DFT results

crystal & symmetry & system & theory & remark & result & experiment \\
\hline
Pb$_2$GeSn & P3m1, No. 156 & -2.4% biaxial strain in the (0001) plane & r²SCAN & - & frequency of the lowest Γ-point optical mode (negative values denote imaginary frequencies) 19.61 1/cm & - \\
CoAlRuCu & I4/mmm & - & v2-sregTM & - & average DOS within approximately ±0.4 eV of the Fermi level 0.796 states/eV per atom; spin polarization P close to the Fermi level -34.01 %; largest atomic spin magnetic moment 1.564 μ_B & - \\
CuAgF$_6$ & R$\bar{3}$, No. 148 & - & SevenNet-0 (machine-learned potential) & - & incompressibility 20 GPa & - \\
Mg3ZnS4 & P4/mmm & - & SevenNet-l3i5 (machine-learned potential) & - & formation enthalpy -1.2 eV atom⁻¹ & - \\
SnZn$_2$Pt$_2$ & P$\bar{3}$m1, No. 164 & - & MS1 & - & formation enthalpy -0.4 eV atom⁻¹ & - \\
TaMnCoAl & F-43m & at 1.5 GPa & r2SCAN0 & - & calculated E$_g$ 2.4 eV & - \\
Cu$_3$RuTi$_4$ & P4mm, No. 99 & - & MACE-MPA-0 (machine-learned potential) & - & elastic constant C$_{44}$ 77.94 GPa; ν$_H$ 0.341; aggregate compressional wave velocity V$_P$ 5.545 km s⁻¹; polycrystalline shear wave velocity 2.724 km s⁻¹; elastic-constant Debye temperature T$_D$ 373.0 K & - \\
Sb$_2$Te$_5$ & Fdd2, No. 43 & - & r²SCAN & - & m$_e$* 0.26 m_0 & - \\
SnRaLiNaSe$_4$ & I$\bar{4}$, No. 82 & +3.6% uniaxial strain along [001], other dimensions held & r²SCAN & without LO-TO splitting & maximum zone-center phonon frequency (no LO-TO splitting) 303 1/cm & - \\
BiHgCsF$_6$ & P312, No. 149 & - & GGA-PBEsol & - & formation enthalpy -2.2 eV atom⁻¹ & - \\
AgAuCaGe$_2$ & F222, No. 22 & - & r2SCAN+D3(BJ) & - & average DOS within approximately ±0.4 eV of the Fermi level 0.287 states/eV per atom & - \\
Na2TeCl4I2 & I4/m & - & HSE & - & calculated minimum direct band gap 1.727 eV & - \\
Y2C3N6 & C2/m & +1.2% biaxial strain in the (001) plane & LC-ωPBE & - & calculated minimum direct band gap 8.996 eV; strain energy 1.967 meV atom⁻¹; average in-plane normal stress (+ tensile, − compressive) 2.035 GPa & - \\
AuNiTi$_2$ & P4mm, No. 99 & - & GGA-PBEsol & - & elastic-constant Debye temperature T$_D$ 350.7 K & - \\
BaSe$_3$ & P$\bar{4}$2$_1$m, No. 113 & - & r²SCAN & - & lattice parameter a 7.357 Å; cell parameter along the c axis 4.282 Å; density 5.362 g/cm3; mean NN distance 2.630 Å; shortest interatomic distance involving Ba 3.377 Å & a = 7.287, c = 4.252 Å (single crystal, single-crystal X-ray diffraction), density = 5.52 g/cm³ (BaS3 type, X-ray powder diffraction) \\
Ge$_4$S$_3$Se$_3$Te$_2$ & P3m1, No. 156 & on the lattice of Sn4S3Se3Te2 & LDA & - & average DOS within approximately ±0.4 eV of the Fermi level 0.667 states/eV per atom & - \\